First-principles data

AlZnMgSr (space group F-43m), under 1.5 GPa pressure / DFT (r2SCAN) / DOS within ~0.2 eV of E_F 0.304 states/eV per atom / mean carrier speed at the Fermi energy 9.341 10⁵ m/s
CuCa2O3 (space group Immm), lattice fixed to that of Sr2CuO3 / DFT (r2SCAN) / computed electronic band gap 0.00 eV; vs lab value: unstrained CuCa2O3 (Immm): band gap = 1.7 eV (electron spectroscopy)
CuSrN (space group P4_2/mmc) / DFT (LDA) / formation energy from the elements -0.64 eV/atom
AgReF6 (space group R-3) / DFT (r2SCAN) / average volume per atom 15.4 Å³/atom
NiZr2P (space group Amm2) / DFT (r2SCAN) / computed electronic band gap 0.00 eV
MgBaTe2 (space group Cm) / DFT (r2SCAN) / static dielectric constant κ 15.8
K2BaW2O8 (space group R-3m) / HISS / elastic stiffness coefficient c44 9.40 GPa / maximum zone-centre vibrational frequency of the computational cell 1003 cm-1 / Voigt-Reuss-Hill Poisson ratio ν_VRH 0.341 / polycrystalline longitudinal sound velocity 3.225 km/s / polycrystalline transverse sound velocity 1.585 km/s / Debye temperature derived from elastic moduli 203.9 K
TiAlSb (space group P4/nmm) / DFT (PBEsol) / computed electronic band gap 0.00 eV
HgPtCl6 (space group C2/m), -1.5% uniaxial strain along [001] / rVV10 / lowest zone-center optical phonon frequency (negative if imaginary) 43.27 cm-1
Ga2Ag2LaSr (space group P-3m1) / r2SCAN+D3(BJ)-ATM / average volume per atom 24.7 Å³/atom
GaInMo2O6 (space group Pm) / SCAN / total magnetic moment per atom 0.26 μ_B/atom
Pb2CsRbAs2 (space group C2/m) / optB88-vdW (remark: doubtful: it includes the strain energy of another functional's geometry) / formation energy from the elements -0.37 eV/atom
ScInLi2Se3S (space group P1) / DFT (LDA) / effective mass of electrons 0.78 mₑ
Cd5S2Se2Te (space group R3m) / DFT (r2SCAN) (remark: without LO-TO splitting) / highest Γ-point phonon frequency 250 cm-1
Sn3YAs4 (space group Pm-3m) / DFT (r2SCAN) / D_calc 6.361 g/cm3 / average nearest-neighbor distance 2.897 Å / a-axis lattice constant 5.793 Å / mean Sn–neighbor distance (6 nearest neighbors) 2.897 Å / mean Y–neighbor distance (6 nearest neighbors) 2.897 Å
LaScGeO5 (space group C2/c) / DFT (r2SCAN) / effective mass of electrons 0.55 mₑ
BaB2SiS6 (space group P1) / PET-MAD-S 1.6 (machine-learned potential) / formation energy from the elements -1.07 eV/atom
AlN (space group Fm-3m), -1.6% uniaxial strain along [111] / DFT (LDA) / strain-induced change in total energy 4.867 meV atom⁻¹ / longitudinal stress in uniaxial tension (+) or compression (−) -11.36 GPa
InKRb2I3Br (space group Pm) / DFT (PBEsol) / ε_∞ (isotropic average) 3.524 / orientationally averaged refractive index in the long-wavelength limit 1.877
GaCaH5 (space group P2_1), +3% equibiaxial strain in (001) / hybrid DFT (HSE06) / computed minimum direct band gap 4.082 eV / strain-induced change in total energy 4.371 meV atom⁻¹ / half-trace of the in-plane stress tensor (compression negative) 2.079 GPa
ScO2 (space group P-1), uniaxially strained by +1% along [001] / MACE-MPA-0 (machine-learned potential) / average volume per atom 11.5 Å³/atom
WLiRbO4 (space group I-4), uniaxially strained by -1.2% along [001] / hybrid DFT (HSE06) / lowest zone-center optical phonon frequency (negative if imaginary) 63.35 cm-1
MoMgN2 (space group P6_3mc) / DFT (r2SCAN) / hole eff. mass (directional harmonic avg.) 0.700 mₑ
GaAgPdCa (space group R3m) / DFT (r2SCAN) / D_calc 6.426 g/cm3 / average nearest-neighbor distance 2.713 Å / a-axis lattice constant 4.437 Å / average Ag-site bond length (10 nearest neighbors) 2.912 Å